Calculated properties

Within DFT (PBEsol), perovskite KZnF3 (Pm-3m) (+2.4% biaxial strain in the (110) plane) is found to have a ρ of 3.906 g/cm^3, an average nearest-neighbor distance of 2.198 angstrom, a minimum first-shell coordination distance d<sub>min</sub> of K of 2.811 angstrom, a distance from K to its farthest first-shell neighbor of 2.938 angstrom and a perpendicular strain ε<sub>⊥</sub> along the (110) normal of -2.044 %. As measured, unstrained KZnF3 (cubic perovskite, Pm-3m) has a density of 4.024 g/cm³ (295 K, X-ray density).

Y<sub>3</sub>CoZn<sub>2</sub> (P4/mmm) was studied in DFT (r2SCAN), where its calculated E<sub>g</sub> equals 0.00 eV.

C<sub>6</sub>H<sub>6</sub>N<sub>2</sub>OS<sub>2</sub> (P2<sub>1</sub>) (pressure: 2 GPa) was studied in r2SCAN+D3(BJ), where its calculated E<sub>g</sub> equals 1.78 eV.

Within DFT (PBEsol), hR24-tungsten triboride (R-3m) is found to have a formation energy from the elements of -0.33 eV per atom.

Within DFT (r2SCAN), Ta<sub>2</sub>Nb<sub>2</sub>C<sub>5</sub> (Cm) ((001) in-plane biaxial strain of -2.4%) is found to have a length of lattice vector a of 9.744 angstrom, a lattice parameter b of 4.276 angstrom, a length of lattice vector c of 7.055 angstrom, a ρ of 9.546 g/cm^3, an average nearest-neighbor distance of 2.140 angstrom and a minimum first-shell coordination distance d<sub>min</sub> of C of 2.133 angstrom.

Within DFT (LDA), C<sub>7</sub>H<sub>10</sub>O<sub>5</sub> (P1) (remark: doubtful) is found to have a conduction-band effective mass of 5.20 m0.

CaFe<sub>2</sub>Si<sub>2</sub> (I4/mmm) was studied in SOGGA11, where its net magnetic moment μ equals 0.22 Bohr magnetons per atom.

C<sub>20</sub>H<sub>16</sub>Br<sub>4</sub>FeS<sub>8</sub>Se<sub>8</sub> (P-1) ((010) in-plane biaxial strain of -2.4%) was studied in r2SCAN+D3(BJ), where its density of states N(E) averaged over approximately E<sub>F</sub> ± 0.4 eV equals 0.108 states/eV per atom, its spin polarization ratio near the Fermi energy equals -37.46 %, its highest spin magnetic moment among all atomic sites equals 3.793 Bohr magnetons, its strain energy equals 1.362 meV atom⁻¹ and its mean in-plane normal stress in the tension-positive convention equals -0.592 GPa.

ScMn2B6 (Immm) (spins alternating (010) planes) was studied in DFT (PBEsol), where its net magnetic moment μ equals 0.00 Bohr magnetons per atom.

Within SevenNet-l3i5 (machine-learned potential), ZrCo<sub>3</sub> (Pm-3m) is found to have an atomic volume of 13.2 Å3/atom.

Within DFT (r2SCAN), Ti4MoIr3 (I4/mmm) is found to have a formation energy from the elements of -0.87 eV per atom.

Within AM05, NbNi<sub>2</sub>Al<sub>3</sub> (P4/mmm) is found to have a density of states N(E) averaged over approximately E<sub>F</sub> ± 0.2 eV of 0.411 states/eV per atom.

TaPd (P4/nmm) (uniaxially strained by +2% along [100], zero transverse strain) was studied in LAK, where its density of states N(E) averaged over approximately E<sub>F</sub> ± 0.2 eV equals 0.465 states/eV per atom and its mean Fermi speed equals 4.963 10⁵ m/s.

Within DFT (r2SCAN), Al5GaP5As (Pmm2) is found to have an atomic volume of 20.9 Å3/atom.

Within MS-B86bl, Ba<sub>2</sub>WO<sub>5</sub> (Pnma) (+1.5% shear, axes [001] and [100]) is found to have a calculated direct band gap of 3.149 eV. Measurements on unstrained Ba2WO5 (Pnma) find a band gap of 3.9 eV (powder, UV-vis diffuse reflectance).

In4AlNSb4 (R3m) was studied in PET-OMAD-S (machine-learned potential), where its formation energy from the elements equals 0.06 eV per atom.